rev-vdW-DF2//r2SCAN+rVV10 run on bulk Al2O3 [R-3c], etch reaction 1/2 Al2O3(s) + 3 HCl(g) + PMe3(g) → AlCl3(PMe3)(g) + 1.5 H2O(g) (remark: only r2SCAN+rVV10 has a lab check's verdict) finished: overall reaction energy per atom removed = -0.16 eV
HISS run on O-vacancy defect in an a-In-Zn-O film composition of In:Zn = 1:5 (atomic), 150-atom sample no. 2, Fermi level at the conduction band minimum, against ½O2 (remark: a learned potential made the glass; not checked against measurements) finished: lowest defect formation energy over all sites, charge state +2 = 2.34 eV, lowest defect formation energy over all sites, charge state 0 = 2.97 eV
r2SCAN+rVV10 run on one Pd adatom on freestanding monolayer h-BN with a single V_B, in-plane lattice expanded by 2% biaxially, where it lands (remark: this method missed its lab check) finished: perpendicular distance from the mid-plane of the sheet = 1.13 Å
r2SCAN meta-GGA run on HfZrO4 [Pc], interstitial Mg, an ordered alloy, in the lowest form on its migration path (remark: a rival form or path lies close; not checked against measurements) finished: relaxation volume for q = +2, EF at the VBM = 15.6 Å³, relaxation volume in charge state +2 with the Fermi level at the conduction band minimum = 19.8 Å³
transition-state theory on rev-vdW-DF2//r2SCAN+rVV10 run on Si0.5Ge0.5(100)-2×1 surface with one hydrogen atom bonded to each end of every dimer, HfCl4 adsorbed, 1.22 nm² cell (remark: not checked against measurements; one random arrangement of the alloy) finished: Arrhenius Ea for molecular desorption at 250 °C = 0.34 eV, decadic logarithm of the molecular desorption rate constant in s⁻¹ at 150 °C = 12.2, decadic logarithm of the molecular desorption rate constant in s⁻¹ at 250 °C = 13.0
CCSD(T)//ωB97X-D3(BJ) run on CO⁺ + Cl + 2e⁻ channel in electron ionization of gaseous ClCO (remark: not checked against measurements) finished: reaction threshold energy from thermochemistry at 0 K = 14.21 eV
PBE0-D3(BJ) run on the gas-phase reaction SiPh(OMe)3 + HF → SiF(OMe)3 + C6H6 finished: absolute wavenumber of the transition state's imaginary normal mode = 805 cm-1, length of the F-H bond being cleaved at the first-order saddle point = 1.214 Å, length of the Si-C bond being cleaved at the first-order saddle point = 2.049 Å, forming C-H bond length in the transition state = 1.304 Å, forming Si-F bond length in the transition state = 1.976 Å
LC-ωPBE-D3(BJ)/SMD//B3LYP-D4 with no outer waters run on aqueous conversion of [CuF3(H2O)]⁻ (square planar, doublet) to [CuF3(H2O)2]⁻ (square pyramidal, doublet), balanced by liquid water (remark: not checked against measurements) finished: change in standard Gibbs free energy at 25 °C = 8.2 kJ mol⁻¹
B3LYP-D4/C-PCM run on second transition state in the aqueous cleavage of the Si-Si bond of SiF-Si across the dimer of a nine-atom cage cut from Si(100) and capped with H (a cluster model of silicon) by HF, 3 further explicit waters, etchant at 1 mol/L, associative path; at this point: Si-Si breaks finished: length of the Si–Si bond to the leaving group = 3.386 Å, imaginary-mode frequency νi (magnitude) = 97 cm-1
LAK with a full core hole on r2SCAN geometries run on amorphous In-Ga oxide (In:Ga = 3:1), O atom (neighbours Ga at 1.80 Å (which has 4 O), In at 2.16 Å (6 O), In at 2.18 Å (5 O); 2.98 Å from the defect) at an O vacancy (charge +2; the missing O was bonded to 2 In and 1 Ga; nearest metals In at 2.5 Å, In at 2.6 Å, Ga at 2.9 Å, Ga at 3.1 Å and In at 3.5 Å), 1 eV broadening, energy scale calibrated to ZnO's measured peak (remark: not checked against measurements; a learned potential made the glass) finished: O K-edge absorption cross section at the 1st of 4 peaks = 0.99 Mb, cross section at the 2nd of 4 maxima in the O K-edge NEXAFS = 0.72 Mb, peak absorption cross section σ_peak at the oxygen K edge (3rd peak out of 4) = 0.69 Mb, maximum cross-section of the 4th of 4 peaks in the O K-edge absorption spectrum = 0.70 Mb
r2SCAN ΔSCF on r2SCAN+rVV10 geometries run on amorphous InGaZnO4 surface with OH at an areal density of 6.9 nm⁻², surface In atom (bonded to 4 O, and to F of the adsorbate; 1.4 Å below the adsorbate-free surface's top heavy atom) beside intact adsorbed SiF4, coverage 0.86 per nm² (remark: its lab check passed, but had no case like this; one small patch, and a learned potential made the glass; the surface is metastable, as it has a lower form; a bond of the surface opens) finished: binding energy offset of the indium 3d5/2 photoemission peak from the substrate's own peak = 1.12 eV, ΔBE_initial(In 3d5/2) vs. substrate peak = 0.76 eV, final-state term of ΔEB(In 3d5/2) relative to the substrate peak = 0.36 eV
PBEsol ΔSCF on r2SCAN+rVV10 geometries run on low-cristobalite SiO2 (101) facet terminated by single silanols at 4.9/nm², O atom (in C13H17HfO4; bonded to C and Hf; accepting an H bond from O) of the adsorbed product of the step O-Hf(MeCp)2(OMe)* + O3 → O-Hf(MeCp)(OMe)(MeCpO3)* (earlier: Hf(MeCp)2Me(OMe) binds at O-H and loses Me as CH4), coverage 0.61 per nm² (remark: not checked against measurements; the product may have lower forms) finished: core-level O 1s binding-energy shift (relative to O bonded to C and Hf in gaseous Hf(MeCp)2Me(OMe)) = 0.97 eV
rev-vdW-DF2 run on β-Si3N4(0001) with 6.0 NH2 and 6.0 NH per nm², band of the free N-H stretch of weakly hydrogen-bonded NH2 bonded to Si (one mode per cell) at the reacting site after the step N-HfCl3* + NH3 → N-HfCl2(NH2)* + HCl (earlier: HfCl4 binds at N-H and loses Cl as HCl), 1.5 nm² cell (remark: such values missed their lab check in r2SCAN+rVV10; the product may have lower forms) finished: band position (harmonic approximation) = 3444 cm-1
optB88-vdW//rev-vdW-DF2 run on reaction Sc(N(CH3)2)2* → Sc(CH3NCH2)(N(CH3)2)* + H* on Al/Sc-terminated Al3Sc(111) (remark: the same calculation in rev-vdW-DF2 missed its lab check) finished: intrinsic activation energy of the surface step, from the adsorbed reactant = 0.86 eV
PBE0-D3(BJ)/SMD//B3LYP-D4 run on transformation of Zr(OH)3(OZr(OH)3) into Zr(OH)3(NH2) and Zr(OH)4 by reaction with NH3 under aqueous conditions, undissociated molecules at 1 mol/L in pure water, no explicit solvent (remark: checked against only a few measurements) finished: reaction Gibbs energy ΔrG at 25 °C = 67.2 kJ mol⁻¹
ωB97M-V/C-PCM//B3LYP-D4 run on aqueous hydrolysis of the Si-N bond of Si(OSiH3)2(NH2)-NHSiH3 (SiON cluster model) assisted by H3PO4, 3 further explicit waters, etchant at 1 mol/L, associative path (remark: this method missed its lab check) finished: ΔG(INT3, adduct) vs. separated reactants at 25 °C = -6.2 kJ mol⁻¹, Gibbs energy ΔG of the 2-fold H-transfer transition state TS4 referenced to the separate reactants at 25 °C = -0.3 kJ mol⁻¹, G(INT4, adduct) − G(separated reactants) at 25 °C = -17.0 kJ mol⁻¹, Gibbs energy change from the separated reactants to the fifth transition state (Si–O bond rupture) at 25 °C = 9.7 kJ mol⁻¹, ΔG(INT5, adduct) at 25 °C relative to separated reactants = -12.2 kJ mol⁻¹, G_rel of the 6th TS (Si–N bond scission, T = 25 °C, zero at separated reactants) = 12.2 kJ mol⁻¹
r2SCAN-D4//ωB97X-D3(BJ) run on gas-phase dissociative ionization e⁻ + Mg(vinyl)Cl → MgCl⁺ + C2H3 + 2 e⁻ (remark: not checked against measurements) finished: reaction threshold energy from thermochemistry at 0 K = 10.53 eV
r2SCAN+rVV10//rev-vdW-DF2 run on the reaction Ir(EtCp)(cod)* → Ir(cyclo[C(CHCH3)CHCHCHCH])(cod)* + H* on Ir(111) precovered with 7.4 O per nm², 1.61 nm² cell, cod: 1,5-cyclooctadiene (remark: the same calculation in rev-vdW-DF2 missed its lab check on clean surfaces' barriers; it binds differently on the clean surface) finished: transition-state destabilization relative to the clean surface, both energies referenced to the gas (positive = less stable) = 0.90 eV
transition-state theory with Eckart tunneling on PW6B95-D3(BJ)//ωB97X-D3(BJ) run on gas-phase abstraction Ru(cymene)(chd) + H → Ru(cyclo[C(CH(CH3)2)CHCHC(CH2)CHCH])(chd) + H2, chd: 1,3-cyclohexadiene, cymene: p-cymene (remark: not checked against measurements) finished: log10 rate constant (cm3 molecule-1 s-1, 100 °C, high-P limit) = -12.8, log10 rate constant (cm3 molecule-1 s-1, 200 °C, high-P limit) = -12.5, log10 rate constant (cm3 molecule-1 s-1, 300 °C, high-P limit) = -12.2, log10 rate constant (cm3 molecule-1 s-1, 400 °C, high-P limit) = -12.0
harmonic transition-state theory on RPBE//rev-vdW-DF2 run on decomposition of chemisorbed or physisorbed AlHF2 to surface-bound AlHF and F on Al/Co-terminated CoAl(110) finished: log10 of the forward rate constant in s⁻¹ at 200 °C = 5.3, log10 of the forward rate constant in s⁻¹ at 300 °C = 6.7, log10 of the forward rate constant in s⁻¹ at 400 °C = 7.6, 300 °C reverse rate constant per site at unit coverages, log10(k/s⁻¹) = 12.1, log10 of the reaction probability per incident gas molecule at 300 °C = 0.0
scalar-relativistic PBE0 run on isolated neutral Br–Y diatomic system, lowest electronic state found, relative to the separate atoms (remark: not checked against measurements) finished: pair potential V(r) at r = 0.7 Å = 668.1 eV, pair potential V(r) at r = 0.8 Å = 415.4 eV, pair potential V(r) at r = 0.9 Å = 271.1 eV, pair potential V(r) at r = 1 Å = 181.0 eV, pair potential V(r) at r = 1.1 Å = 121.8 eV, pair potential V(r) at r = 1.2 Å = 82.62 eV
r2SCAN+rVV10 run on (11-20)-oriented 180° domain wall in Al0.833Yb0.167N with the wurtzite structure, the armchair inversion boundary, one random arrangement of 240 sites finished: lav(Al), domain interior = 1.909 Å, lav(Yb), domain interior = 2.172 Å, d_mean(Al) at the domain wall = 1.903 Å, d_mean(Yb) at the domain wall = 2.178 Å
r2SCAN + spin-orbit coupling run on B2 rhodium aluminide (remark: not checked against measurements) finished: λep = 0.116, transport electron-phonon coupling constant λtr = 0.101, logarithmic average phonon frequency ω_log = 21.2 meV
r2SCAN meta-GGA run on YAl2Ge2 [P-3m1] finished: a-axis length = 4.239 Å, lattice parameter c = 6.656 Å [experiment: a = 4.205, c = 6.699 Å (diffraction)]
rev-vdW-DF2 run on the reaction Mo((CH3)3CNH)(NH3)* → Mo((CH3)3CNH2)(NH2)* on Mo/N-terminated β-Mo2N(001) (remark: this method missed its lab check; the program warned about an electronic state; further bonds break past the saddle) finished: intrinsic activation energy of the surface step, from the adsorbed reactant = 1.11 eV
a collision-limit estimate on CCSD(T)//PBE0-D3(BJ) run on gas-phase reaction As(vinyl)3 → As(vinyl)2 + vinyl (remark: not checked against measurements) finished: log10 k∞ (s⁻¹), upper bound, 200 °C = -12.3, log10 k∞ (s⁻¹), upper bound, 300 °C = -6.8, log10 k∞ (s⁻¹), upper bound, 400 °C = -3.0
r2SCAN with semicore states run on amorphous In-Ga-O with In:Ga = 1:2, O atom (bonded to 2 In and 1 Ga at 1.86 to 2.11 Å), defect-free, quenched sample 1 (remark: such values missed their lab check; a learned potential made the glass) finished: ¹⁷O C_Q = 4.83 MHz
r2SCAN+rVV10 run on bare monoclinic HfO2(-111), reaction Hf* + 2 B(CH3)3(g) → [2 B in Hf's place, with 2 CH3 adsorbed]* + Hf(CH3)4(g) at a top Hf atom (originally bonded to 6 O), 1.31 nm² cell (remark: not checked against measurements) finished: reaction energy of the conversion = 3.52 eV
HSE06 on r2SCAN geometries run on InAs (indium arsenide) [F-43m], interstitial helium at a coherent (111) twin boundary, a rotation twin, charge 0 (remark: not checked against measurements) finished: minimum segregation energy over the fault sites (E_seg < 0 when bound) = -0.166 eV
rev-vdW-DF2 run on Nb substitutional at the W site of freestanding single-layer 2H-WSe2 finished: q at EF = E_VBM + Eg/2 = -1 e
harmonic transition-state theory on RPBE//rev-vdW-DF2 run on reaction Si(CH3)3(N(C(CH3)(NCH(CH3)2))(CH(CH3)2))* → Si(CH3)2(N(C(CH3)(NCH(CH3)2))(CH(CH3)2))* + CH3* on Cu(111) (remark: the surface itself rearranges) finished: 300 °C reverse rate constant per site at unit coverages, log10(k/s⁻¹) = -0.6, log10 of the reaction probability per incident gas molecule at 300 °C = -36.9
HSE06 hybrid DFT run on O vacancy in the vicinity of the a-InGaZn4O7/a-Al2O3 interface, 2.2 Å into the amorphous InGaZn4O7 from interface 1, at a site bonded to 4 Zn (remark: one site in one model) finished: M_tot (spin) for charge state +2 = 0.00 Bohr magnetons, smallest Zn-Zn interatomic distance across the vacant site (charge state +2) = 3.15 Å